Benchmark for NdAuAl4Ge2 (R-3m)

Band gap: calculated: DFT (PBE) 0.00 eV | expt.: 0 eV (metallic, no gap)